{"compound": "V₃W₅", "space_group": "Cmmm", "method": "LAK", "remark": "doubtful", "density of states within about 0.2 eV of the Fermi level [states/eV per atom]": 0.664}
{"compound": "ordered Ta₀.₂₅Nb₀.₇₅Fe₂", "space_group": "R3m", "system": "no spin", "method": "rVV10", "calculated band gap [eV]": 0.00}
{"compound": "Ti3C2", "space_group": "P-3m1", "method": "r²SCAN", "density of states within about 0.2 eV of the Fermi level [states/eV per atom]": 0.645, "shear modulus (Hill average) [GPa]": 61.08, "Young's modulus (Hill average) [GPa]": 163.0, "elastic constant C11 [GPa]": 371.0, "elastic constant C12 [GPa]": 112.8, "elastic constant C13 [GPa]": 69.88}
{"compound": "high-temperature trivanadium pentoxide", "system": "at 5 GPa", "measured": "V3O5 (P2/c): ordered moment = 1.28 μB (for V, the largest among four V sites, at 1.5 K, by neutron diffraction, on a powder)", "method": "GGA-PBEsol", "density of states within about 0.4 eV of the Fermi level [states/eV per atom]": 0.650, "spin polarisation near the Fermi level [%]": 71.29, "largest spin moment on one atom [μB]": 1.559}
{"compound": "Cd3ZnS4", "space_group": "R-3m", "system": "at 4 GPa", "method": "GW (G0W0 from r2SCAN)", "calculated smallest direct gap [eV]": 1.112, "median energy of the optical transitions [eV]": 5.763}
{"compound": "Al₂BiIn₈P₈Sb", "space_group": "Pm", "system": "-2% biaxial strain in the (010) plane", "method": "r²SCAN", "volume [Å³/atom]": 25.9}
{"compound": "strontium gallate", "space_group": "Pnma", "system": "on the lattice of CaGa2O4", "measured": "unstrained SrGa2O4 (phase not stated): optical gap = 4.7 eV (optical absorption)", "method": "GW (G0W0 from PBE)", "calculated band gap [eV]": 5.22}
{"compound": "molybdenum trisulphide", "space_group": "Pnma", "system": "-1.2% biaxial strain in the (001) plane", "method": "r2SCAN+rVV10", "volume [Å³/atom]": 24.1}
{"compound": "In3NAs2", "space_group": "P3m1", "method": "GGA-PBEsol", "formation energy [eV/atom]": 0.06}
{"compound": "C₃Ge₂InNSi", "space_group": "Pm", "method": "GGA-PBEsol", "longitudinal speed of sound in a polycrystal [km/s]": 7.730, "transverse speed of sound in a polycrystal [km/s]": 4.631, "elastic Debye temperature [K]": 662.2}
{"compound": "Ce₂O₆Ti", "space_group": "P3̄m1", "method": "MACE-MPA-0 (machine-learned potential)", "shear modulus (Hill average) [GPa]": 66.26, "Young's modulus (Hill average) [GPa]": 178.2, "elastic constant C11 [GPa]": 272.1, "elastic constant C12 [GPa]": 143.2, "elastic constant C13 [GPa]": 161.3, "elastic constant C33 [GPa]": 240.3}
{"compound": "AgInSb", "space_group": "I4mm", "method": "MACE-MPA-0 (machine-learned potential)", "remark": "without LO-TO splitting", "highest zone-center phonon [cm-1]": 92}
{"compound": "C4S6", "space_group": "P21/c", "system": "-3% biaxial strain in the (010) plane, other dimensions held", "method": "mTASK", "calculated band gap [eV]": 2.40}
{"compound": "TaB2", "space_group": "R-3m", "method": "OFR2", "density of states within about 0.2 eV of the Fermi level [states/eV per atom]": 0.107}
{"compound": "InNbO4", "space_group": "Cc", "method": "SevenNet-0 (machine-learned potential)", "formation energy [eV/atom]": -2.16}
{"compound": "SrN6", "space_group": "P21/m", "method": "GGA-PBEsol", "electron effective mass [m_e]": 1.54}
{"compound": "F₆MgMnRb₂", "space_group": "Fm3̄m", "system": "no spin", "method": "MS2", "remark": "doubtful: it includes the strain energy of another functional's geometry", "energy relative to the ferromagnetic start [meV per Mn atom]": 2572}
{"compound": "dinickel phosphide", "space_group": "I4/mcm", "measured": "Ni2P (P-62m): volume = 11.17 Å³/atom (diffraction)", "method": "SCAN+rVV10", "volume [Å³/atom]": 11.3}
{"compound": "Ir₅Mn", "space_group": "Cmmm", "method": "GGA-PBEsol", "magnetic moment [μB/atom]": 0.30}
{"compound": "ZrV2S4", "space_group": "Cm", "method": "MACE-MPA-0 (machine-learned potential)", "volume [Å³/atom]": 17.4}
{"compound": "Mg₆Pb₂SSe₄Te₃", "space_group": "Fmm2", "method": "GGA-PBEsol", "volume [Å³/atom]": 30.9}
{"compound": "CdHg₄MgS₆", "space_group": "Cm", "system": "+1.6% uniaxial strain along [100]", "method": "HSE", "longest distance from S to its first shell of neighbours [Å]": 2.580, "mean transverse strain [%]": -0.562}
{"compound": "WAlSe4", "space_group": "Pmmm", "method": "GGA-PBEsol", "density of states within about 0.4 eV of the Fermi level [states/eV per atom]": 0.550}
{"compound": "Al₂Mn₃PdZr₂", "space_group": "P3m1", "system": "-1.6% biaxial strain in the (10-10) plane", "method": "GGA-PBEsol", "lattice constant c [Å]": 8.030, "density [g/cm³]": 6.703, "mean distance to the nearest neighbour [Å]": 2.538, "shortest distance from Pd to its first shell of neighbours [Å]": 2.548, "longest distance from Pd to its first shell of neighbours [Å]": 2.901, "strain normal to the (10-10) plane [%]": 1.496}
{"compound": "Mo2FePt9", "space_group": "P4/mmm", "system": "on the lattice of Cr2FePt9", "method": "BEEF-vdW", "magnetic moment [μB/atom]": 0.48}
{"compound": "ordered TaW₀.₈Mo₀.₂", "space_group": "P4/mmm", "system": "+1.5% uniaxial strain along [110]", "method": "HSE", "density of states within about 0.2 eV of the Fermi level [states/eV per atom]": 0.611, "energy relative to the unstrained cell [meV/atom]": 2.365, "uniaxial stress, positive in tension [GPa]": 2.670}
{"compound": "TaCu3Al2", "space_group": "P63/mmc", "method": "GGA-PBEsol", "formation energy [eV/atom]": -0.16}
{"compound": "Cd₅S₂Te₄Zn", "space_group": "P3m1", "method": "GGA-PBEsol", "volume [Å³/atom]": 29.8}
{"compound": "InAlP2", "space_group": "P3m1", "measured": "In0.5Al0.5P (zincblende random alloy, F-43m): smallest direct gap = 2.6 eV (film, low-temperature optical absorption)", "method": "WC", "calculated smallest direct gap [eV]": 1.486}
{"compound": "Cu₆MnTa", "space_group": "P4/mmm", "system": "on the lattice of TaMnNi6", "method": "HSE", "density of states within about 0.2 eV of the Fermi level [states/eV per atom]": 0.345, "spin polarisation near the Fermi level [%]": -5.61, "largest spin moment on one atom [μB]": 4.207}
{"compound": "Ca₂N₃Nb", "space_group": "C2/c", "system": "-1% biaxial strain in the (010) plane", "method": "r²SCAN", "remark": "doubtful", "hole mass (harmonic mean over directions) [m_e]": 1.905}
{"compound": "C₁₈H₁₈Br₂N₂O₂", "space_group": "P1̄", "method": "rVV10", "hole mass (harmonic mean over directions) [m_e]": 3.703}